| crystal | space group | case | theory | remark | result | measured |
|---|---|---|---|---|---|---|
| BiO$_{6}$Pb$_{2}$Ta | Amm2 | - | vdW-DF | doubtful: it includes the strain energy of another functional's geometry | ΔH$_{f}$ -1.88 eV/atom | - |
| CGe$_{3}$ | P-4m2 | biaxial ε$_{∥}$ = -1.2%, (110) plane | GFN1-xTB (tight binding) | - | V/N 17.8 Å3/atom | - |
| NiRu$_{3}$ | P-6m2 | biaxial ε$_{∥}$ = +1%, (0001) plane | PBE | - | frequency of the lowest Γ-point optical mode (negative values denote imaginary frequencies) 124.8 cm-1 | - |
| Ga$_{3}$P$_{2}$Sb | I-4m2 | biaxial ε$_{∥}$ = -3%, (110) plane | PBE | - | elastic strain energy 15.49 meV atom⁻¹; mean in-plane normal stress in the tension-positive convention -3.696 GPa | - |
| B$_{2}$CoFe | Pmn2$_{1}$ | +1.2% shear, axes [001] and [100] | PBE | - | electronic DOS in a window of about ±0.2 eV centered on the Fermi energy 0.603 states/eV per atom; DOS spin polarization near E$_{F}$ -66.20 %; maximum spin magnetic moment on a single atom 1.254 μ_B; elastic strain energy 0.677 meV atom⁻¹; τ 2.300 GPa | - |
| CuGaOSe | R3m | at 3 GPa | WC | - | V/N 15.9 Å3/atom | - |
| HfS$_{2}$ | Fd-3m | biaxial ε$_{∥}$ = +1%, (111) plane | PET-MAD-S 1.6+D3(BJ) (machine-learned potential) | - | V/N 23.0 Å3/atom | - |
| NiO | P4/nmm | - | LDA | - | V/N 9.5 Å3/atom | NiO (Fm-3m): volume = 9.12 Å³/atom (diffraction) |
| CdSe$_{4}$Zn$_{3}$ | Cm | under 12 GPa pressure | GLLB-SC | - | calculated energy band gap 2.40 eV | CdSe4Zn3 (alloy, F-43m): band gap = 2.46 eV (film, 15 K, photoluminescence) |
| In3PAs2 | Pmm2 | +2% biaxial strain in the (001) plane, other dimensions held | r²SCAN | - | mean nearest-neighbour distance 2.632 Å; shortest bond length from P to its first coordination sphere 2.603 Å; longest P–neighbour distance in the first coordination sphere 2.617 Å | - |
| Mo$_{3}$S$_{8}$W | Imm2 | (010) in-plane biaxial strain of +1%, no out-of-plane cell relaxation | vdW-DF-C09 | - | calculated energy band gap 0.76 eV | - |
| NW | C2/m | - | r²SCAN+rVV10 | - | electronic DOS in a window of about ±0.2 eV centered on the Fermi energy 0.183 states/eV per atom; ⟨v$_{F}$⟩ 6.498 10⁵ m/s | - |
| Ga$_{2}$InN$_{7}$Sc$_{2}$Y$_{2}$ | Imm2 | biaxial ε$_{∥}$ = +2%, (010) plane | HSEsol | - | calculated direct gap E$_{g}$,dir 2.033 eV | - |
| CdHgBe2Se4 | P3m1 | - | PET-OMat-S (machine-learned potential) | without LO-TO splitting | highest optical phonon frequency at Γ 532 cm-1 | - |
| BrCa$_{2}$Cl$_{5}$Rb$_{2}$ | Cmmm | fixed Cs$_{2}$Ca$_{2}$Cl$_{5}$Br cell | PBEsol | without LO-TO splitting | highest optical phonon frequency at Γ 267 cm-1 | - |
| Ag$_{2}$MgS$_{4}$Si | Pmn2$_{1}$ | - | PBE | - | ΔH$_{f}$ -0.66 eV/atom | - |
| Mg2CdZnSe4 | P4mm | - | mBJ | - | calculated direct gap E$_{g}$,dir 1.665 eV | - |
| C$_{3}$Fe$_{17}$Y$_{2}$ | R-3m | - | PBEsol | - | electronic DOS in a window of about ±0.4 eV centered on the Fermi energy 1.014 states/eV per atom; DOS spin polarization near E$_{F}$ -11.24 %; maximum spin magnetic moment on a single atom 2.416 μ_B | - |
| Al3GaP4 | P-43m | -0.8% biaxial strain in the (111) plane | PBE | - | V/N 20.6 Å3/atom | - |
| CaCuO$_{12}$V$_{4}$ | P-1 | biaxial ε$_{∥}$ = -1.5%, (001) plane | LDA | - | maximum spin magnetic moment on a single atom 0.000 μ_B | - |
| NbTaW$_{2}$ | P2/m | under uniaxial strain of -2% in the [100] direction | vdW-DF-cx | - | calculated energy band gap 0.00 eV | - |
| Al$_{3}$GaSe$_{4}$ | I-42m | - | MACE-MPA-0 (machine-learned potential) | without LO-TO splitting | highest optical phonon frequency at Γ 343 cm-1 | - |
| WReS$_{4}$ | P2$_{1}$/m | - | r²SCAN+D3(BJ) | - | V/N 18.3 Å3/atom | - |
| K3CoTi7O17 | Cm | - | r²SCAN | - | maximum spin magnetic moment on a single atom 0.000 μ_B | - |